Calculated properties

Within DD-RSH-CAM with spin-orbit coupling, K6HgSe4 (space group P63mc) is found to have an offset of the lowest direct gap above the band gap calculated with DD-RSH-CAM of 0.00 eV.
Bi2Sn2Se5 (space group P-3m1) was studied in HSE06+D3, where its volume per atom equals 26.7 A^3/atom.
Within r²SCAN, InGaTe3 (space group Cc) is found to have a heat of formation of -0.43 eV per atom.
Mn4FeAl5 (space group P4/m) was studied in r²SCAN, where its average formation energy E_f for a vacancy set equals 1.77 eV.
a Nb2W3Mo4(112) slab (space group I4/mmm) was studied in r²SCAN, where its E_surf equals 3.22 J/m².
CrVO4-type InPO4 (space group Cmcm) (no spin) was studied in HSE, where its computed minimum direct band gap equals 4.76 eV and its ρ equals 4.73 g/cc. Experiment gives InPO4 (orthorhombic, Cmcm) a density of 4.828 g/cm³.
A neutral missing Se atom (v_Se) in Si2Se (space group Pmmn) was studied in r²SCAN with the RPA's correction, where its Se vacancy formation energy with RPA correction equals 2.47 eV.
Within RPBE, a BaRu3Sn6(010) slab (space group Cmcm) is found to have an adsorption energy of atomic hydrogen at the GGA-RPBE level of -0.59 eV, an adsorption energy of atomic nitrogen at the GGA-RPBE level of 0.64 eV and a RPBE adsorption energy difference E_ads(H) − E_ads(N) of -1.237 eV.
Within r²SCAN, the (010) surface of ZrPd (space group Cmcm) is found to have an E_vac − EF of 3.76 eV.
Within r²SCAN+rVV10, TiNiSi-type MnNiSi is found to have a compression modulus of 164 GPa.
SrAu2P4 (space group Fddd) was studied in HSE, where its computed minimum direct band gap equals 0.91 eV and its computed band-gap energy (incl. SOC) equals 0.45 eV.
Within r²SCAN, La4Bi2Te (space group I4/mmm) is found to have a ρ of 7.43 g/cc, an energy above the convex hull of competing phases of 16 meV atom⁻¹, an atomization energy per atom of 4.51 eV per atom and a density of states at the Fermi energy of 0.65 per eV per atom.
Within r²SCAN+rVV10, CdInAsS (space group Pca2_1) is found to have a heat of formation of -0.55 eV per atom.
Within r²SCAN+rVV10, beta-NiZn (space group Pm-3m) (remark: the magnetic order is undecided) is found to have a largest local moment of 0.21 μ_B, a Js of 0.10 T, an absolute value of the spin polarization at EF of 10 % and a lowest energy among non-FM spin configurations, referenced to FM of 3.6 meV per magnetic atom.
Within RPBE, a Pr2Ni2Hg(010) slab (space group Cmmm) is found to have an adsorption energy of atomic hydrogen at the GGA-RPBE level of -0.553 eV, a RPBE Ead(CO) of -1.57 eV and a RPBE adsorption energy difference ΔE_H − ΔE_CO of 1.01 eV.
Within r²SCAN+rVV10, harmonic, AgSn2Sb3 (space group Cc) is found to have a r2SCAN frequency of the lowest optical mode at Γ (negative values denote imaginary frequencies) of 27 cm^-1, a highest q = 0 phonon frequency from the analytic part of the r2SCAN dynamical matrix of 187 cm^-1, a lowest phonon frequency at cell-doubling wave vectors from r2SCAN (negative values denote imaginary modes) of 24 cm^-1, a largest imaginary phonon frequency (r2SCAN, given as negative, 0 if none) of 0 cm^-1, a highest phonon frequency calculated with r2SCAN of 189 cm^-1 and a phonon DOS centroid (r2SCAN) of 114 cm^-1.
Rh5Ge3 (space group Pbam) was studied in r²SCAN, where its volume per atom equals 14.2 A^3/atom.
Ta2CuGa3 (space group P6_3/mmc) was studied in GGA-PBEsol, where its ρ equals 12.14 g/cc, its energy above the convex hull of competing phases equals -14 meV atom⁻¹ and its density of states at the Fermi energy equals 0.19 per eV per atom.
Fe2Al13 (space group P-1) was studied in r²SCAN, where its heat of formation equals -0.05 eV per atom.
CaAgO2 (space group C2/m) was studied in r²SCAN, where its net spin moment equals 0.00 Bohr magnetons per atom.
monazite-type LaCrO4 was studied in HSE, where its computed minimum direct band gap equals 2.39 eV and its computed band-gap energy (incl. SOC) equals 2.31 eV.
Within r²SCAN, Sc4TiN4 (space group I4/m) is found to have a heat of formation of -1.88 eV per atom.
Within HSE, Ca2Hf7O16 (space group R-3) is found to have a volume per atom of 12.2 A^3/atom. When Ca2Hf7O16 (R-3) is measured, the volume is 12.21 Å³/atom (diffraction).
Within r²SCAN+rVV10, a Sr3WO6(0001) slab (space group R-3) is found to have an E_surf of 1.11 J/m².
Within r²SCAN, Ba3Zn2Ga (space group C2/c) is found to have an average formation energy E_f for a vacancy set of 1.02 eV.
CsSnS3 (space group P-1) (start: r²SCAN) was studied in GW (G0W0@r²SCAN), where its computed energy band gap equals 3.25 eV. In experiments on CsSnS3 (P-1), the band gap is 2.44 eV (triclinic).
CsTeSe3 (space group P2_1/c) was studied in r²SCAN+rVV10, where its heat of formation equals -0.57 eV per atom.
a NaGaP(001) slab (space group C2/m) was studied in r²SCAN+rVV10, where its E_surf equals 0.36 J/m².
Cs8Au8OsI15Br8 (space group Cm) was studied in r²SCAN+rVV10, where its modulus of elasticity in shear equals 5 GPa and its E-modulus equals 14 GPa.
Sr2AuSb (space group Fm-3m) (face: (1 1 0)) was studied in a search for surface states (r²SCAN), where its computed total in-gap energy width of surface states equals 0.16 eV, its computed band gap narrowing due to occupied surface states equals 0.03 eV and its computed extent of unoccupied surface states into the band gap equals 0.13 eV.
The (100) surface of AgSn2Se3 (space group C2/m) was studied in r²SCAN+rVV10, where its E_surf equals 0.46 J/m².
Within r²SCAN, a Ti3TaN2(011) slab (space group Cmcm) is found to have an E_surf of 2.51 J/m².